Simulation summary

Task: estimate the r²SCAN result for cubic antiperovskite Ca$_{3}$GeO in Pm$\bar{3}$m.
Answer: lattice constant a 4.704 Å, density 3.332 g/cm³ and mean distance to the nearest neighbour 2.547 Å
In the lab, Ca3GeO (Pm-3m) shows a = 4.728 Å (diffraction).

Q: What does PET-OMat-S (machine-learned potential) give for ScSb in P63/mmc (at 1 GPa)?
A: The volume is 25.8 Å³/atom.
As measured, ScSb (Fm-3m) at ambient pressure has a volume of 25.05 Å³/atom (diffraction).

Q: What does HSE give for Mg3MoP4 in Pmn21 (+1% uniaxial strain along [100])?
A: The theoretical smallest direct gap is 1.492 eV, the energy relative to the unstrained cell is 0.319 meV/atom and the uniaxial stress, positive in tension is 0.432 GPa.

Task: estimate the HSE result for NbRu5 in P-62m (remark: without LO-TO splitting).
Answer: top optical phonon 233 cm-1